Simulation summary

crystal & space group & system & measured & theory & remark & result \\
\hline
orthorhombic LaGeSb & Cmcm, no. 63 & - & - & r2SCAN+rVV10 & - & density 6.83 g/cm³; energy above competing phases 66 meV/atom; cohesive energy 4.64 eV/atom; states at Fermi level 0.29 per eV per atom \\
tetragonal Ti$_8$Pb & I4/mmm, no. 139 & - & - & r2SCAN & - & shear modulus 40 GPa; Young's modulus 107 GPa \\
orthorhombic CaYAlO$_4$ & Cmcm, no. 63 & - & - & DD-r2SCANH with spin-orbit coupling & - & excess of the least direct gap over the band gap by DD-r2SCANH 0.00 eV \\
hexagonal Fe$_3$GaSn$_2$ & P6/mmm, no. 191 & - & - & r2SCAN & - & energy of formation 0.00 eV per atom \\
rhombohedral AgBiS$_2$ & R$\bar{3}$m, no. 166 & - & - & r2SCAN, over all directions & - & mean electron mass 0.28 electron masses \\
tetradymite-type Sb$_2$Te$_2$Se & R$\bar{3}$m, no. 166 & - & band gap = 0.34 eV (296 K, optical transmission) & evGW0 & - & calculated band gap 0.39 eV \\
rhombohedral Er$_2$RuZn$_3$ & R$\bar{3}$m, no. 166 & - & - & r2SCAN & - & volume 17.6 Å³ per atom \\
orthorhombic RbAg$_3$Cd$_2$ & Cmcm, no. 63 & (110)-oriented surface & - & r2SCAN & - & adsorption energy of H2O by r2SCAN -0.56 eV; adsorption energy of NH3 by r2SCAN -0.40 eV; adsorption energy of H2O less that of NH3 by r2SCAN -0.162 eV \\
Li2Ni3AlO6 & C2 & neutral Ni vacancy & - & r2SCAN+U & - & change of the net moment by a vacancy 0.00 μB \\
MnRuAs2 & Pmn21 & - & - & r2SCAN & - & volume 15.7 Å³ per atom \\
La2PdGe & P21/m & (100) surface & - & r2SCAN & - & surface energy 0.67 J/m² \\
hexagonal Y$_2$PdAs$_2$ & P6$_3$mc, no. 186 & (10$\bar{1}$0)-oriented surface & - & r2SCAN & - & work function 3.91 eV \\
orthorhombic Y$_4$C$_5$ & Pbam, no. 55 & (110)-oriented surface & - & learned potential, on a structure that it relaxed and DFT didn't & - & adsorption energy of O by a learned potential, on a structure that it relaxed and DFT didn't -3.44 eV \\
tetragonal CuBe$_2$AlTe$_4$ & I$\bar{4}$2m, no. 121 & - & - & r2SCAN+rVV10 & - & density 5.20 g/cm³; energy above competing phases 17 meV/atom; cohesive energy 3.62 eV/atom \\
trigonal PbNb$_6$Te$_8$ & P$\bar{3}$, no. 147 & - & - & r2SCAN+rVV10 & - & energy of formation -0.51 eV per atom \\
Li2BaAu3 & P6/mmm & (21-30) surface & - & r2SCAN+rVV10 & - & work function 2.90 eV \\
rhombohedral Ga$_3$O$_3$(PO$_4$) & R3m, no. 160 & (11$\bar{2}$3)-oriented surface & - & r2SCAN+rVV10 & may be polar & surface energy 1.61 J/m² \\
monoclinic Cu$_2$TiSe$_3$ & C2/m, no. 12 & - & - & r2SCANh & - & calculated band gap 0.89 eV \\
Y3Cu9Al2 & Immm & (011) surface & - & r2SCAN & - & work function 3.95 eV \\
rhombohedral TiNb$_3$O$_6$ & R$\bar{3}$, no. 148 & (3$\bar{1}$$\bar{2}$1)-oriented surface & - & r2SCAN & - & surface energy 1.15 J/m² \\
monoclinic InZr$_2$Te$_4$ & P2/m, no. 10 & - & - & r2SCAN & - & volume 34.1 Å³ per atom \\
Hf3SnO8 & P2 & - & - & r2SCAN+rVV10 & - & volume 12.1 Å³ per atom \\
tetragonal ZrTaN & P4/nmm, no. 129 & (001)-oriented surface & - & r2SCAN & - & adsorption energy of whole H2O in r2SCAN -0.69 eV \\
monoclinic SrBiO$_3$ & P2$_1$/c, no. 14 & - & volume = 15.38 Å³/atom (diffraction) & HSE06 & - & volume 15.4 Å³ per atom \\